{"compound": "Rb4SiO4", "space_group": "P-1, triclinic", "method": "DFT (PBEsol)", "calculated minimum vertical band gap [eV]": 2.792}
{"compound": "Dy2IrRu3Si4", "space_group": "C222", "method": "DFT (PBEsol)", "calculated E_gap [eV]": 0.0}
{"compound": "Mg4HgTe5", "space_group": "R-3m, rhombohedral", "method": "DFT (r2SCAN)", "a [Å]": 4.225, "cell parameter along the c axis [Å]": 52.12, "calculated density [g/cc]": 5.786, "avg. NN distance rNN [Å]": 2.986, "shortest Hg–neighbor distance in the first coordination shell [Å]": 3.059, "largest Hg–ligand distance in the first coordination shell [Å]": 3.059}
{"compound": "TaPt2Ni", "space_group": "I4/mmm, tetragonal", "method": "MACE-MPA-0 (machine-learned potential)", "Hill-averaged shear modulus GH [GPa]": 110.8, "isotropic Young's modulus in the Voigt–Reuss–Hill (VRH) scheme [GPa]": 293.1, "elastic tensor component C11 [GPa]": 381.0, "elastic tensor component C12 [GPa]": 236.1, "elastic tensor component C13 [GPa]": 212.8, "elastic tensor component C33 [GPa]": 390.6}
{"compound": "Hg2Mg3S4Se", "space_group": "R3m", "system": "+3% shear strain between [11-20] and [0001]", "method": "DFT (r2SCAN)", "avg. NN distance rNN [Å]": 2.487, "shortest Mg–neighbor distance in the first coordination shell [Å]": 2.442, "largest Mg–ligand distance in the first coordination shell [Å]": 2.543}
{"compound": "AgCO3", "space_group": "R-3c", "method": "DFT (PBEsol)", "near-Fermi-level density of states (DOS, window half-width ≈ 0.2 eV) [states/eV per atom]": 0.502}
{"compound": "Mn5Pt4Au", "space_group": "P4/mmm, tetragonal", "system": "ferromagnetic (110) planes stacked antiferromagnetically", "method": "hybrid DFT (HSE06)", "near-Fermi-level density of states (DOS, window half-width ≈ 0.4 eV) [states/eV per atom]": 0.230, "maximum spin magnetic moment on a single atom [μB]": 4.433}
{"compound": "K2Sn4SeS7", "space_group": "P1, triclinic", "system": "biaxially strained by +3% in the (010) plane", "method": "DFT (PBEsol)", "average volume per atom [Å^3/atom]": 30}
{"compound": "NaAg3HfS4", "space_group": "P-43m, cubic", "method": "DD-r2SCANH", "calculated minimum vertical band gap [eV]": 3.502}
{"compound": "In2NAs", "space_group": "R3m, rhombohedral", "system": "constrained to the In2NSb lattice", "method": "vdW-DF-cx", "near-Fermi-level density of states (DOS, window half-width ≈ 0.2 eV) [states/eV per atom]": 0.287}
{"compound": "NbRe2S2Se4", "space_group": "P3m1, trigonal", "method": "rev-vdW-DF2", "formation energy from the elements [eV atom⁻¹]": -0.5}
{"compound": "Sn4TeS7", "space_group": "P3m1", "system": "+3% biaxial strain in the (0001) plane, other dimensions held", "method": "GW (G0W0 from r2SCAN)", "calculated minimum vertical band gap [eV]": 1.838}
{"compound": "tetragonal SrTiO3", "system": "biaxially strained by -1% in the (001) plane", "method": "DFT (PBEsol)", "average volume per atom [Å^3/atom]": 12, "lab value": "unstrained SrTiO3 (I4/mcm): volume 11.84 Å³/atom (diffraction)"}
{"compound": "Y3Co7Ru2", "space_group": "R-3m, rhombohedral", "method": "hybrid DFT (HSE06)", "calculated E_gap [eV]": 0.0}
{"compound": "In2Al4PSb5", "space_group": "Cm", "system": "-1.2% biaxial strain in the (001) plane", "method": "hybrid DFT (HSE06)", "largest P–ligand distance in the first coordination shell [Å]": 2.594, "perpendicular strain ε⊥ along the (001) normal [%]": 0.667}
{"compound": "TaIr2", "space_group": "Fd-3m, cubic", "method": "DFT (r2SCAN)", "average volume per atom [Å^3/atom]": 16}
{"compound": "ZrCoPtAl", "space_group": "F-43m, cubic", "method": "BLYP", "formation energy from the elements [eV atom⁻¹]": -0.8}
{"compound": "In4GaScAs6", "space_group": "Pmm2, orthorhombic", "method": "DFT (r2SCAN)", "calculated E_gap [eV]": 0.7}
{"compound": "YGe2TaO8", "space_group": "I-4m2", "system": "+1.5% uniaxial strain along [001]", "method": "DFT (PBEsol)", "remark": "doubtful", "conduction-band effective mass [m₀]": 0.45}
{"compound": "C4H6Cl10Ge4", "space_group": "P-1", "system": "-1% uniaxial strain along [010]", "method": "r2SCAN+D3(BJ)", "energy difference ΔE with respect to the unstrained lattice [meV/atom]": 0.038, "tension-positive uniaxial stress [GPa]": -0.096}
{"compound": "PbSn2HgS4", "space_group": "P2/m, monoclinic", "method": "SCAN+rVV10", "near-Fermi-level density of states (DOS, window half-width ≈ 0.2 eV) [states/eV per atom]": 0.188}
{"compound": "CuHg2AlTe4", "space_group": "Pmn21, orthorhombic", "method": "evGW@r2SCAN", "calculated minimum vertical band gap [eV]": 0.618, "median energy of optical excitations [eV]": 3.691}
{"compound": "Ga6Al2Se5S3", "space_group": "P3m1, trigonal", "system": "under biaxial strain of +3% in the (0001) plane, other dimensions fixed", "method": "rev-vdW-DF2", "mh* (harmonic average over directions) [m₀]": 0.340, "energy difference ΔE with respect to the unstrained lattice [meV/atom]": 14.60, "average in-plane stress (σxx + σyy)/2 (tensile > 0) [GPa]": 3.215}
{"compound": "Ba2FeNi3P8", "space_group": "P-4m2, tetragonal", "method": "HLE17", "near-Fermi-level density of states (DOS, window half-width ≈ 0.4 eV) [states/eV per atom]": 0.431, "spin polarisation near the Fermi level [%]": -20.52, "maximum spin magnetic moment on a single atom [μB]": 2.201}